Formula & Space group & Case & Method & Remark & Result & observed \\
\hline
FeCoAgPb intermetallic & No. 216 & - & PBE & - & atomic volume 17 Å3/atom & - \\
barium yttrium copper oxide (Ba$_{2}$YCu$_{3}$O$_{8}$) & No. 123 & - & PBE & - & D(E) averaged from about 0.4 eV below to about 0.4 eV above E$_{F}$ 0.501 states/eV per atom & - \\
GeSi2N4 & Cc & - & PBEsol & doubtful & hole effective mass (harmonic mean over directions) 1.361 m_e & - \\
2H-MoTe2 & P63/mmc & -1.5% biaxial strain in the (0001) plane & HSE06@PBE & - & calculated VBM–CBM gap 1.1 eV & unstrained MoTe2 (2H, P63/mmc): band gap 1.0 eV (indirect, bulk) \\
Au3NbS2Te2 & Cmm2 & - & PBE & - & heat of formation -0.1 eV atom⁻¹ & - \\
copper indium tin phosphide (CuInSn$_{2}$P$_{4}$) & No. 82 & - & HSE06+D3(BJ) & - & calculated VBM–CBM gap 1.1 eV & - \\
zirconium nickel silicide (ZrNiSi$_{2}$) & No. 123 & on the lattice of TiNiSi2 & WC & - & net magnetic moment μ 0.0 μB/atom & - \\
niobium tungsten oxide (NbWO$_{4}$) & No. 14 & at 4 GPa & SCAN & - & D(E) averaged from about 0.4 eV below to about 0.4 eV above E$_{F}$ 0.887 states/eV per atom & - \\
WTe2 & Pa-3 & - & MACE-MPA-0 (machine-learned potential) & doubtful: it includes the strain energy of another functional's geometry & heat of formation 0.3 eV atom⁻¹ & WTe2 (Pmn21): formation enthalpy -38 kJ/mol (single crystal, 298.15 K, fluorine combustion calorimetry) \\
AlCu intermetallic & No. 221 & at 6 GPa & optB86b-vdW & - & atomic volume 13 Å3/atom & AlCu (C2/m) at ambient pressure: volume 14.03 Å³/atom (diffraction) \\
WNbSiGe & No. 25 & - & MS2 & - & atomic volume 16 Å3/atom & - \\
ordered Sr$_{0.5}$Ca$_{0.5}$S & No. 123 & - & HSE06@PBE & - & calculated smallest direct gap 3.572 eV & - \\
HfSSe & No. 10 & - & optB88-vdW & - & heat of formation -1.7 eV atom⁻¹ & - \\
Rb$_{3}$BrI$_{2}$ & No. 123 & - & PBEsol & - & density ρ 4.204 g/cm³; average nearest-neighbor distance 3.675 angstrom; a 4.266 angstrom; lattice constant c 12.81 angstrom; average distance from the Rb site to its first coordination shell 3.879 angstrom & - \\
MoAsI & No. 62 & - & PBE+D3(BJ) & - & heat of formation -0.1 eV atom⁻¹ & - \\
strontium aluminum tin oxide (SrAl$_{2}$SnO$_{6}$) & No. 155 & - & PBEsol & doubtful & hole effective mass (harmonic mean over directions) 2.183 m_e & - \\
aluminum tungsten carbide (Al$_{4}$WC$_{5}$) & No. 166 & - & MACE-MPA-0 (machine-learned potential) & - & min. optical phonon freq. at Γ (imag. as negative) -75.75 1/cm & - \\
yttrium titanium germanide (YTiGe) & No. 129 & +2.4% biaxial strain in the (001) plane & rSCAN & - & D(E) averaged from about 0.2 eV below to about 0.2 eV above E$_{F}$ 0.930 states/eV per atom & - \\
platinum nickel silicide (PtNi$_{3}$Si$_{4}$) & No. 36 & -1.6% uniaxial strain along [010] & GFN1-xTB (tight binding) & doubtful: it relaxed to a cell whose proportions differ from the given one's by over 8% & atomic volume 15 Å3/atom & - \\
YAlBN$_{3}$ & No. 156 & - & LDA & - & conduction-band effective mass 0.32 m_e & - \\
Nb$_{3}$Rh intermetallic & No. 223 & +1.6% biaxial strain in the (001) plane, other dimensions held & PBEsol & - & calculated VBM–CBM gap 0.0 eV & unstrained Nb3Rh (A15, Pm-3n): band gap 0 eV (a metal, no gap) \\
thallium indium selenide & No. 140 & - & r2SCAN & - & atomic volume 29 Å3/atom & volume 27.77 Å³/atom (diffraction) \\
indium sodium oxide (InNaO) & No. 123 & - & LDA & - & D(E) averaged from about 0.2 eV below to about 0.2 eV above E$_{F}$ 0.211 states/eV per atom; avg. Fermi velocity v$_{F}$ 5.740 10⁵ m/s & - \\
Al$_4$FeHgSe$_8$ & F-43m, #216 & - & HSE06 & - & calculated VBM–CBM gap 2.0 eV & - \\